First-principles data

When BiGdS3 (space group #8) is calculated with MACE-MPA-0 (machine-learned potential), the formation energy is -1.13 eV per atom.
When O_{i}^× in Bi3Pd12Zr (space group #123) (32-atom host supercell) is calculated with r2SCAN-L, the density of states within about 0.4 eV of the Fermi level is 0.501 states/eV per atom.
When Pb4STe3 (space group #12) is calculated with LDA, the theoretical band gap is 0.44 eV.
When barytocalcite CaBaC2O6 is calculated with HSE06, the theoretical band gap is 6.72 eV.
When a neutral Ni vacancy (next to 8 Ni and 4 Pd) in Pd4Ni5 (space group I4/mmm) (27-atom cell) is calculated with r2SCAN, the density of states within about 0.4 eV of the Fermi level is 1.060 states/eV per atom, the spin polarisation near the Fermi level is -74.76 % and the largest spin moment on one atom is 0.948 μB.
We ran PBEsol on F_{O} (3-fold site) in MgSrS2O8 (space group #148) (substitution level 1/24) (remark: doubtful: the cell isn't fully relaxed) and found that its net spin moment of the cell is 1 μB and its largest spin moment on one atom is 0.159 μB.
When Ge_{O} in copper monoxide (space group #131) (doped with 25% germanium) is calculated with r2SCAN, the density of states within about 0.4 eV of the Fermi level is 0.127 states/eV per atom.
When V_{Sr}^× in Al3Ga4ZnSr2 (space group #115) (30-atom host supercell) is calculated with HSE06, the density of states within about 0.4 eV of the Fermi level is 0.274 states/eV per atom.
We ran HSE06 on the (11-20) surface of YInSe2 (space group R3m) (6.1 Å film) and found that its mean distance to the nearest neighbour is 2.789 Å, its distance between the film's outermost nuclei is 5.104 Å and its shortest distance between two atoms is 2.718 Å.
We ran PBEsol on Er substituting for Y in YB6 (space group Pm-3m) (1 in 4) and found that its substitution energy is -0.31 eV.
When Y6MnSn2 (space group P-62m) is calculated with MACE-MPA-0 (machine-learned potential), the lowest optical phonon at the zone centre (negative if imaginary) is 49.94 cm⁻¹.
When AuAsTe (space group #62) is calculated with SevenNet-l3i5 (machine-learned potential), the lowest optical phonon at the zone centre (negative if imaginary) is 16.13 cm⁻¹.
When Cu5AgP (space group #123) is calculated with r2SCAN+SOC, the density of states within about 0.4 eV of the Fermi level is 0.327 states/eV per atom.
When an AlCa2Si(010) slab (space group #38) (15.5 Å thick) is calculated with HISS (remark: doubtful: it includes the strain energy of another functional's geometry), the surface energy is 0.94 J/m².
We ran r2SCAN on CuBiS2 (space group Fdd2) and found that its volume is 22.3 Å³ per atom. As measured, CuBiS2 (Pnma) has a volume of 21.81 Å³/atom (diffraction).
We ran mBEEF on a Pd3Mg2Sb(11-20) slab (space group #164) (9.1 Å thick) and found that its density of states within about 0.2 eV of the Fermi level is 0.326 states/eV per atom.
We ran PBEsol on Ga4Al2PBi3Sb2 (space group P1) and found that its energy of mixing from Ga4Al2PSb5 and Ga4Al2PBi5 in the R3 structure is -2.984 meV/atom.
When C_{B} in Ru6Hf2B (space group #225) (substitution level 1/4) is calculated with MACE-MPA-0 (machine-learned potential), the substitution energy is 0.39 eV.
We ran r2SCAN on Na substituting for Ge in MnCo2Ge (space group Fm-3m) (12.5% Na) and found that its density of states within about 0.4 eV of the Fermi level is 0.485 states/eV per atom, its spin polarisation near the Fermi level is 39.34 %, its net spin moment of the cell is 37.58 μB and its largest spin moment on one atom is 3.244 μB.
We ran MS0 on Nb_{V} (next to 4 Al, 1 Mn and 9 V) in AlMnV4 (space group #123) (substitution level 1/16) (remark: doubtful: it includes the strain energy of another functional's geometry) and found that its substitution energy is 0.27 eV.
When Nb3Bi (space group Pm-3n) is calculated with r2SCAN, the lattice constant a is 5.351 Å. As measured, it has a = 5.32 Å (A15).
When Al5Co2Ta (space group #139) is calculated with r2SCAN+rVV10, the volume is 13.4 Å³ per atom.
We ran WC on Zn2AgMg5 (space group #140) and found that its density of states within about 0.4 eV of the Fermi level is 0.299 states/eV per atom.
When V_{S}^× (site 1 of 8) in TiZrHf2S8 (space group #156) (36-atom host supercell, chemical potentials taken from the elemental phases) is calculated with r2SCAN+rVV10, the formation energy is 3.90 eV.